Simulation summary

When the CrNi$_{2}$O$_{8}$W(11$\bar{1}$) surface in P2 is calculated with r2SCAN meta-GGA, the γ$_{surf}$ is 0.8 J/m². We ran r2SCAN+rVV10 on the F$_{3}$P(010) surface in Pnma (another cut) and found that its γ$_{surf}$ is 0.1 J/m². We ran a learned potential, at 300 K with vibrations, on a structure that the potential relaxed and DFT didn't on AlCuMn$_{2}$Te$_{4}$ in I$\bar{4}$2m and found that its volume at room temperature from a machine-learned potential including vibrational effects is 29.55 Å³ per atom. When Ca$_{2}$NiO$_{6}$Sb in P$\bar{1}$ is calculated with r2SCAN+U, the K$_{0}$ is 150 GPa. When 1T-HfSe$_{2}$ is calculated with r2SCAN+rVV10, without spin-orbit coupling, at 300 K, the electron density-of-states effective mass is 1.77 m_e and the valence-band DOS effective mass is 1.95 m_e. We ran r2SCAN+rVV10 on In3Br4 in Pm-3m (no spin) and found that its E$_{f}$ is -0.7 eV/atom. When CaN$_{2}$Si in Pna2$_{1}$ is calculated with r2SCAN meta-GGA, the E$_{f}$ is -1.4 eV/atom. When 2H-MoSe2 in P63/mmc is calculated with r2SCAN+rVV10, the theoretical smallest direct band-gap energy E$_{g}$,dir is 1.54 eV. Experimentally, MoSe2 (P63/mmc) has a smallest direct gap of 1.54 eV (spectroscopic ellipsometry). We ran r2SCAN+rVV10 on Li3PbBi3ZnCl16 in P-4 and found that its density ρ is 4.32 g/cm3 and its cohesive energy per atom is 3.06 eV/atom. We ran optB86b-vdW on In$_{2}$Se$_{3}$ in P6$_{3}$mc and found that its magnetic moment per atom is 0.0 μB/atom. We ran HSE06 hybrid DFT on In$_{2}$O$_{9}$RhVZn$_{2}$ in C222$_{1}$ and found that its position of the strongest Raman peak (HSE06) is 856 cm^-1, its HSE06-calculated scattering efficiency S of the strongest Raman band above 50 cm⁻¹ is 673.7 10⁻⁹ per cm and steradian, its total Raman scattering efficiency above 50 cm⁻¹ (HSE06, LO modes excluded) is 1529.5 10⁻⁹ per cm and steradian, its fraction of the total integrated Raman intensity in the strongest peak (HSE06) is 44 % and its HSE06 maximum zone-center phonon frequency without the non-analytical term correction is 856 cm^-1. We ran Boltzmann equation in PET-MAD, on a structure that the potential relaxed and DFT didn't on BeCu$_{2}$Se$_{4}$Si in I$\bar{4}$ (temperature: 300) and found that its proportion of lattice thermal conductivity due to interband phonon tunnelling at room temperature (Boltzmann transport, machine-learned interatomic potential) is 1.82 %, its four-phonon scattering rate normalized to the total rate for heat-carrying phonons at room temperature (BTE with MLP force constants) is 14.4 %, its κ-weighted median phonon MFP (MLIP, BTE, 300 K) is 117.8 nm, its BTE-calculated a-axis lattice thermal conductivity κ$_{L}$ at room temperature using a machine learning potential (MLP) is 5.76 W/m·K, its BTE-calculated LTC along the b axis at room temperature using a machine-learning force field (MLFF) is 5.76 W/m·K and its lattice thermal conductivity along [001] at room temperature obtained by solving the BTE with MLIP force constants is 5.87 W/m·K. When CsRh5S8 in C2/m (temperature: 600, bands: hse06, carriers: holes, doping: 19) is calculated with AMSET without the carriers' screening of phonons (r2SCAN's bands fitted to HSE06's, with spin-orbit coupling), the AMSET thermopower at 600 K for 10¹⁹ cm⁻³ hole doping is 514 uV/K, the peak thermoelectric power factor (PF) for holes calculated with AMSET at 600 K is 18.8 μW/(cm K²), the doping-optimised p-type AMSET power factor along the most favourable axis at 600 K is 30.3 μW/(cm K²), the AMSET peak σS² along the most favorable axis divided by σS² along the least favorable axis at equal p-type doping and 600 K is 6.4 and the p-type zT_max at 600 K for an assumed κ$_{lat}$ is 0.84. When AlGeNO$_{2}$ in Cc is calculated with r2SCAN meta-GGA, the E$_{f}$ is -1.8 eV/atom. When AgAlCsInTe$_{4}$ in P3$_{1}$ (temperature: 300) is calculated with Boltzmann equation in PET-MAD, on a structure that the potential relaxed and DFT didn't, the isotropic average of the lattice thermal conductivity κ$_{l}$ at room temperature from MLP-based BTE calculations is 0.61 W/m·K, the κ$_{L}$ along the highest-κ$_{L}$ direction (BTE, MLIP, 300 K) is 0.62 W/m·K, the lattice contribution to the thermal conductivity at room temperature, minimized over direction (Boltzmann equation, ML interatomic potential) is 0.60 W/m·K, the max/min LTC anisotropy at room temperature (MLIP-BTE) is 1.02, the MLIP-BTE average κ$_{lat}$ at room temperature with no isotope scattering is 0.61 W/m·K and the mean relative phonon linewidth at room temperature (BTE, machine-learning potential) is 3.90 %. We ran r2SCAN meta-GGA on the Pd$_{3}$Pt$_{4}$Ti(112) surface in I4/mmm and found that its work function is 4.9 eV. We ran r2SCAN meta-GGA on bixbyite Al$_{2}$O$_{3}$ and found that its rigidity modulus is 142 GPa and its elastic modulus is 354 GPa. In the lab, Al2O3 (phase not stated) shows a shear modulus of 153 GPa (ceramic) and a Young's modulus of 380 GPa (whisker). When AcGaO$_{3}$ in R$\bar{3}$c is calculated with HSE06 hybrid DFT, the theoretical smallest direct band-gap energy E$_{g}$,dir is 4.98 eV. We ran r2SCAN meta-GGA on Y4Al4O11 in P1 and found that its BTE-calculated LTC along the a axis at room temperature using r2SCAN is 9.28 W/m·K, its lattice contribution to the thermal conductivity along b at room temperature (Boltzmann transport, r2SCAN meta-GGA) is 7.57 W/m·K, its c-axis phonon thermal conductivity κ$_{ph}$ at room temperature (Boltzmann transport equation, r²SCAN meta-GGA) is 10.41 W/m·K, its phonon mean free path at which the normalized cumulative κ$_{L}$ reaches 0.5 (BTE with r2SCAN, T = 300 K) is 97.9 nm, its κ$_{L}$ (avg., isotopically pure, 300 K, r2SCAN-BTE) is 9.09 W/m·K and its four-phonon (4ph) share of scattering among the phonons responsible for heat transport at room temperature from the Peierls–Boltzmann equation in r2SCAN is 2.9 %. When ordered ZnGa$_{0.5}$Al$_{1.5}$ in P$\bar{3}$m1 is calculated with r2SCAN meta-GGA, the rigidity modulus is 21 GPa and the elastic modulus is 57 GPa. When CdHg$_{6}$ in R$\bar{3}$ is calculated with r2SCAN meta-GGA, the K$_{0}$ is 27 GPa. We ran r2SCAN meta-GGA on TbPbF$_{5}$(10-10) surface in P3m1 (remark: perhaps lowered by a distortion) and found that its γ$_{surf}$ is 0.4 J/m². We ran r2SCAN+rVV10 on GeSe in R$\bar{3}$m and found that its density ρ is 5.27 g/cm3, its cohesive energy per atom is 3.62 eV/atom and its electronic density of states at the Fermi level N(E$_{F}$) is 0.027 per eV per atom. When GeSe (Pnma) is measured, the density is 5.6 g/cm³ and the cohesive energy is 642 kJ/mol (heats of formation). We ran r2SCAN meta-GGA on Al$_{3}$LiSi$_{6}$ in Pmma and found that its theoretical electronic band gap is 0.0 eV. When Rb2NiZn6 in P321 is calculated with GGA-PBEsol, the density ρ is 4.29 g/cm3 and the electronic density of states at the Fermi level N(E$_{F}$) is 0.47 per eV per atom. When F$_{6}$InTl in R$\bar{3}$ is calculated with HSE06 hybrid DFT, the electron density-of-states effective mass (HSE06) is 0.53 m_e, the N$_{v}$*K* (electrons, HSE06) is 1, the HSE06 electron effective mass along the lightest direction is 0.48 m_e, the HSE06 electron effective mass along the heaviest direction is 0.56 m_e, the assured n-type complexity factor calculated with the HSE06 hybrid functional is 1 and the assured DOS mass m$_{d}$* for electrons from HSE06 is 0.53 m_e. When Sr3TeO6 in P-1 is calculated with HSE06 hybrid DFT, the E$_{f}$ is -2.4 eV/atom. When COZr$_{2}$ in R$\bar{3}$m (spin-orbit: if heavy) is calculated with anisotropic Eliashberg theory in r2SCAN, the anisotropic Migdal–Eliashberg critical temperature T$_{c}$ (r²SCAN, SOC-corrected where applicable) is 1.8 K. We ran r2SCAN meta-GGA on ordered Mg$_{0.5}$Cd$_{0.5}$Ag$_{3}$ in Fm$\bar{3}$m and found that its cell volume per atom is 18 Å³ per atom. When N$_{4}$SrTa$_{2}$ in P2$_{1}$/c is calculated with r2SCAN with the gap of HSE06, with independent particles, the k (film, λ = 193 nm) is 1.22 and the film refractive index at 193 nm is 2.21. When ScZrZnGa3Al10 in P4mm is calculated with r2SCAN meta-GGA, the K$_{0}$ is 95 GPa. We ran r2SCAN meta-GGA on CoNi3Si8 in I4/mmm and found that its E$_{f}$ is -0.4 eV/atom.